{"formula": "CsNaTiSe3", "sg": "Cmcm", "xc": "r2SCAN+rVV10", "volume [Å³ per atom]": 29.8}
{"formula": "CoNi2", "sg": "Pnma", "xc": "r2SCAN", "volume [Å³ per atom]": 10.6}
{"formula": "Ti4CuGa3", "sg": "P4/mmm", "xc": "r2SCAN", "volume [Å³ per atom]": 15.2}
{"formula": "La2NiCu", "sg": "P2_1/m", "xc": "r2SCAN", "volume [Å³ per atom]": 24.1}
{"formula": "NaUVO6", "sg": "P2_1/c", "xc": "r2SCAN", "volume [Å³ per atom]": 14.4}
{"formula": "CsK3Cd2H8", "sg": "P-3m1", "xc": "r2SCAN", "volume [Å³ per atom]": 22.2}
{"formula": "La6Ir3Sn", "sg": "P2_1/m", "xc": "r2SCAN", "volume [Å³ per atom]": 30.6}
{"formula": "FrK2Cu3As2", "sg": "R-3m", "xc": "r2SCAN+rVV10", "volume [Å³ per atom]": 25.8}
{"formula": "Na3PmDy2Te6", "sg": "C2/m", "xc": "r2SCAN+rVV10", "volume [Å³ per atom]": 31.4}
{"formula": "La2Rh8As", "sg": "Amm2", "xc": "r2SCAN", "volume [Å³ per atom]": 17.8}
{"formula": "K3La3CeSe8", "sg": "R-3m", "xc": "r2SCAN+rVV10", "volume [Å³ per atom]": 33.5}
{"formula": "Ac3FeO6", "sg": "Cmc21", "xc": "r2SCAN+U", "volume [Å³ per atom]": 17.5}
{"formula": "ScAu2In", "sg": "P4/mmm", "xc": "r2SCAN", "volume [Å³ per atom]": 19.7, "experiment": "ScAu2In (Fm-3m): volume = 18.73 Å³/atom (diffraction)"}
{"formula": "TiTa2Se4S2", "sg": "P3m1", "xc": "r2SCAN+rVV10", "volume [Å³ per atom]": 22.0}
{"formula": "CaAgZnSn2", "sg": "I-4m2", "xc": "r2SCAN", "volume [Å³ per atom]": 24.0}
{"formula": "ferberite (iron(II) tungstate)", "xc": "r2SCAN+U", "volume [Å³ per atom]": 11.3, "experiment": "volume = 11.66 Å³/atom (diffraction)"}